First-principles data

We ran PBE0 on CsLaSeTe (space group R3m) and found that its calculated smallest direct gap is 3.575 eV.

We ran r²SCAN on Lu2Nb2S3O5 (space group #1) and found that its nearest-neighbor distance averaged over S atoms is 2.414 Å.

We ran r²SCAN on Pd2NiSi6 (space group #164) and found that its cell volume per atom is 15.0 Å3/atom.

When InPO4 (space group I41/amd) is calculated with HSE03, the calculated E_gap is 4.87 eV. As measured, InPO4 (orthorhombic, Cmcm) has a band gap of 4.5 eV.

When MgCd2Zn2O5 (space group #160) (+2% (10-10) biaxial strain, out-of-plane dimension fixed) is calculated with SevenNet-0+D3(BJ) (machine-learned potential) (remark: without LO-TO splitting), the highest phonon wavenumber at q = 0 (without LO–TO splitting) is 536 cm^-1.

We ran PBEsol on TaPt (space group #129) and found that its lowest optical phonon frequency at Γ (imaginary shown as negative) is 114.2 cm^-1, its e-ph resistivity at room temperature (I ∥ ab) is 12.51 μΩ·cm, its c-axis electron-phonon resistivity at room temperature is 26.41 μΩ·cm, its e-ph coupling constant is 0.380 and its average distance an electron travels between collisions at room temperature is 8.771 nm.

When Cu3Au-type Ni3Mn is calculated with WC (remark: doubtful), the average v_F is 2.214 10⁵ m/s.

When rhombohedral LaGaO3 (space group #167) is calculated with LDA, the cell volume per atom is 11.3 Å3/atom. In experiments on it, the volume is 11.91 Å³/atom (diffraction).

When CaZn2Al2 (space group P4/nmm) is calculated with PET-OMat-S (machine-learned potential), the elastic stiffness constant C44 is 30.37 GPa, the Voigt-Reuss-Hill Poisson ratio ν_VRH is 0.312, the aggregate compressional wave velocity V_P is 4.872 km s⁻¹, the polycrystalline shear wave velocity is 2.545 km s⁻¹ and the Debye temperature (elastic) is 313.8 K.

When KH2SI (space group #51) is calculated with r²SCAN, the crystallographic density D_x is 2.171 g/cm³, the ⟨d_NN⟩ is 2.042 Å, the lattice constant a is 9.400 Å, the b is 4.951 Å, the c lattice constant is 6.577 Å and the mean K-site bond distance (CN = 10) is 3.739 Å.

We ran r²SCAN on FeAu7 (space group #225) (remark: not the ground state) and found that its cell volume per atom is 17.1 Å3/atom.

When WHfTiO6 (space group #1) is calculated with HSE06, the enthalpy of formation is -2.58 eV atom⁻¹.

When TiNiPd2 (space group #123) (at a pressure of 6 GPa) is calculated with r²SCAN, the electronic density of states near the Fermi level (within about 0.2 eV) is 0.413 states/eV per atom and the average v_F is 2.384 10⁵ m/s.

We ran HSE06 on NbNi2Si2 (space group #139) (at the lattice parameters of ZrNi2Si2) (remark: without LO-TO splitting) and found that its highest phonon wavenumber at q = 0 (without LO–TO splitting) is 507 cm^-1.

When Sc4Cu3 (space group #166) (at the lattice parameters of Sc4Ir3) is calculated with HSE06, the electronic density of states near the Fermi level (within about 0.2 eV) is 0.674 states/eV per atom.

We ran MACE-MPA-0 (machine-learned potential) on CaCu4P2 (space group #166) (remark: without LO-TO splitting) and found that its highest phonon wavenumber at q = 0 (without LO–TO splitting) is 270 cm^-1.

We ran SCAN on HgCd3S2Te2 (space group #156) (remark: doubtful: it includes the strain energy of another functional's geometry) and found that its enthalpy of formation is -0.50 eV atom⁻¹.

When Al4N3P (space group Pm) (+3% biaxial strain in the (001) plane) is calculated with PBEsol, the lowest optical phonon frequency at Γ (imaginary shown as negative) is 161.4 cm^-1.

We ran LAK on α-NaAlO2 and found that its cell volume per atom is 9.4 Å3/atom.

We ran HSE06 on NiAs-type PdTe (uniaxial strain ε = +2.4% along [1-100]) and found that its calculated E_gap is 0.00 eV. In experiments on unstrained PdTe (P63/mmc), the band gap is 0 eV (a metal, no gap).

When BaY2O4 (space group #63) (at the lattice parameters of BaLa2O4) is calculated with HSE12s, the calculated smallest direct gap is 4.822 eV.

When MoRu2Si (space group #123) is calculated with PET-OMAD-S (machine-learned potential), the elastic stiffness constant C44 is 156.3 GPa, the Voigt-Reuss-Hill Poisson ratio ν_VRH is 0.289, the aggregate compressional wave velocity V_P is 6.664 km s⁻¹, the polycrystalline shear wave velocity is 3.632 km s⁻¹ and the Debye temperature (elastic) is 509.5 K.

When Ga4Al3PAs6 (space group R3m) (-1.5% uniaxial strain along [0001]) is calculated with SevenNet-0 (machine-learned potential), the strain energy is 1.517 meV/atom and the stress along the uniaxial loading direction (positive for tension) is -1.391 GPa.

We ran HSE06 on D019 Fe3Sn (space group #194) (uniaxial strain ε = +1% along [1-100]) and found that its magnetic moment per atom is 2.18 Bohr magnetons per atom. When Fe3Sn (P63/mmc) is measured, the net moment is 1.7 μB/atom (at 2 K, by SQUID magnetometry, on a single crystal).

When Pb4CdS3Se2 (space group #160) is calculated with MS-B86bl, the cell volume per atom is 26.6 Å3/atom.

When BaPbCdO2Br2 (space group #8) is calculated with HSEsol, the lowest optical phonon frequency at Γ (imaginary shown as negative) is 55.82 cm^-1.

We ran HSE06 on Ca3MgSe4 (space group #221) (remark: doubtful: it includes the strain energy of another functional's geometry) and found that its alloy formation enthalpy from the Fm-3m parent compounds MgSe and CaSe is 47.91 meV/atom.

When CaMg2Cd2 (space group I4/mmm) is calculated with r²SCAN, the crystallographic density D_x is 4.067 g/cm³, the ⟨d_NN⟩ is 2.954 Å, the lattice constant a is 4.413 Å, the c lattice constant is 13.14 Å and the average distance from the Cd site to its first coordination shell is 2.763 Å.

We ran vdW-DF-cx on Na2ThAs2 (space group P-3m1) and found that its electron band mass is 0.54 m_e.

When Th2NPO (space group #156) is calculated with PBEsol, the cell volume per atom is 18.8 Å3/atom.

When YAlPAs (space group #160) is calculated with PBEsol, the hole effective mass m_h* harmonically averaged over directions is 0.335 m_e.

When HfCo2B2 (space group #139) is calculated with PET-OMat-S (machine-learned potential) (remark: without LO-TO splitting), the highest phonon wavenumber at q = 0 (without LO–TO splitting) is 558 cm^-1.